Compound & Space group & System & experimental value & Functional & Remark & Result \\
\hline
Nb2Ti2CN & Pm & - & - & PBE & - & computed Eg 0.0 eV \\
InBPSb & Pmm2 & - & - & r²SCAN & doubtful: it includes the strain energy of another functional's geometry & formation energy per atom 0.1 eV atom⁻¹ \\
TaAlCa₂O₆ & I4/m & at 8 GPa & - & HSE06@PBE & - & computed Eg^dir 6.146 eV \\
WNbS₄ & - & 2D sheet, -1% uniaxial strain in its plane, at right angles to a shortest lattice vector & - & PBEsol & - & cell parameter a 3.241 Å; unit-cell parameter b 5.555 Å; mean nearest-neighbor separation 2.408 Å; thickness t measured between outermost atomic centres 3.140 Å; shortest Nb–neighbor distance in the first coordination shell 2.437 Å; d_max from Nb to its first coordination shell 2.452 Å \\
Pb₂SeTe & P4/mmm & - & - & r²SCAN & - & V/N 32 Å^3/atom \\
Sn₅Si₇ & P3m1 & - & - & r²SCAN & doubtful: it includes the strain energy of another functional's geometry & formation energy per atom 0.2 eV atom⁻¹ \\
Ga₃In₂Sb₅ & R3m & on the lattice of In2Al3Sb5 & - & PBEsol & - & mean nearest-neighbor separation 2.691 Å; average of the 4 shortest interatomic distances from the Ga site 2.693 Å \\
rhombohedral ScF₃ & R-3c & - & ScF3 (Pm-3m): highest zone-centre phonon 520 cm⁻¹ (powder, infrared absorption band) & PBEsol & without LO-TO splitting & highest Γ-point phonon frequency 637 cm-1 \\
Rh₃Si₂ & P-3m1 & +3% biaxial strain in the (10-10) plane, other dimensions held & - & PBE & - & density of states within about 0.2 eV of the Fermi energy 0.271 states/eV per atom \\
wurtzite BN & - & -1.6% uniaxial strain along [11-20] & unstrained BN (phase not stated): static permittivity 4.1 (bulk material) & PBE & - & εs 7 \\
CsLuS2 & P63/mmc & +3% biaxial strain in the (0001) plane, other dimensions held & - & PET-OMAD-S+D3(BJ) (machine-learned potential) & - & strain energy per atom 13.18 meV atom⁻¹; average in-plane normal stress (+ tensile, − compressive) 2.633 GPa \\
MgZnO2 & P-6m2 & -1% biaxial strain in the (10-10) plane & - & r²SCAN & - & strain energy per atom 1.264 meV atom⁻¹; average in-plane normal stress (+ tensile, − compressive) -1.794 GPa \\
ZrCrCN & R3m & -1% biaxial strain in the (0001) plane & - & r2SCAN+rVV10 & not the ground state; doubtful & strain energy per atom 3.983 meV atom⁻¹; average in-plane normal stress (+ tensile, − compressive) -5.652 GPa \\
Tl3I2Br & P-6m2 & - & - & MACE-MPA-0 (machine-learned potential) & without LO-TO splitting & highest Γ-point phonon frequency 119 cm-1 \\
SnGe₂Si₃N₈ & C2 & -2.4% biaxial strain in the (001) plane, other dimensions held & - & r²SCAN & - & mean nearest-neighbor separation 1.744 Å; shortest Sn–neighbor distance in the first coordination shell 1.950 Å; d_max from Sn to its first coordination shell 1.966 Å \\
In3Ga2AlN6 & P3m1 & +4.5% shear strain between [11-20] and [1-100] & - & PBE0@PBE & - & computed Eg^dir 2.018 eV \\
ScInO3 & R32 & at 4 GPa & - & PBEsol & - & cell parameter a 5.367 Å; c-axis lattice parameter 14.29 Å; density 5.805 g/cm3; mean nearest-neighbor separation 2.078 Å; shortest Sc–neighbor distance in the first coordination shell 2.052 Å; d_max from Sc to its first coordination shell 2.168 Å \\
Zr₃Hf₃N₄O₆ & Cm & +2% uniaxial strain along [010] & - & r²SCAN & doubtful & hole effective mass (harmonic mean over directions) 1.727 m_e \\
Sn₂ZrBa₃O₉ & P4/mmm & - & - & HSE06@PBE & - & computed Eg^dir 3.455 eV \\
Al₄ZnMgO₈ & F-43m & -3% uniaxial strain along [001], other dimensions held & - & PBE & - & strain energy per atom 7.892 meV atom⁻¹; tension-positive uniaxial stress -8.309 GPa \\
V₂S₃Te & P3m1 & - & - & PBE+D3(BJ) & - & magnetic moment per atom 0.3 Bohr magnetons per atom \\
Al₁₀TiW & P312 & -3% uniaxial strain along [0001] & - & MS2 & doubtful & density of states within about 0.4 eV of the Fermi energy 0.445 states/eV per atom \\
SnGeTe₂ & P4/mmm & - & - & r²SCAN & - & V/N 30 Å^3/atom \\
LaAs₃O₈ & Cm & at 3 GPa & - & PBEsol & - & V/N 11 Å^3/atom \\